Q: What does HSE06 give for Sc2SiSe (space group Cmcm, orthorhombic)?
A: The calculated VBM–CBM gap is 0.00 eV.

Q: What does GGA-PBEsol give for Pt2B (space group P4/mmm, tetragonal)?
A: The calculated VBM–CBM gap is 0.00 eV.

Q: What does M11 give for LaTaO4 (space group P2/c)?
A: The calculated VBM–CBM gap is 11.15 eV.

Task: estimate the HSE06 result for BaSrFe2Co2P4 (space group C222) (1 + 1 superlattice).
Answer: calculated VBM–CBM gap 0.00 eV

Task: estimate the HSE06 result for Al2AgS3Br (space group Cm, monoclinic).
Answer: calculated VBM–CBM gap 3.32 eV

Task: estimate the HSE06 result for AgIn3As2Se2 (space group P-4m2).
Answer: calculated VBM–CBM gap 0.53 eV

Task: estimate the HSE06 result for Pb2Ca2AsP (space group P4mm, tetragonal).
Answer: calculated VBM–CBM gap 0.00 eV

Task: estimate the GGA-PBEsol result for Pd3Ni3Co2Fe2 (space group Pc, monoclinic) (superlattice with a 2 + 2 repeat).
Answer: calculated VBM–CBM gap 0.00 eV

Q: What does HSE06 give for GaFe2 (space group P-3m1, trigonal)?
A: The calculated VBM–CBM gap is 0.00 eV.

Task: estimate the HSE06 result for calcium zinc oxysulfide (CaZnOS) (space group P6_3mc, hexagonal).
Answer: calculated VBM–CBM gap 3.96 eV
In the lab, it shows an optical gap of 4.5 eV (the peak of the host exciton's band, not its onset, at 10 K, by luminescence excitation spectroscopy, on a powder).

Task: estimate the HSE06 result for AgCuZrS3 (space group Cmcm).
Answer: calculated VBM–CBM gap 1.44 eV

Task: estimate the v2-sregTM result for ZnPt2Ni (space group P4/mmm, tetragonal).
Answer: calculated VBM–CBM gap 0.00 eV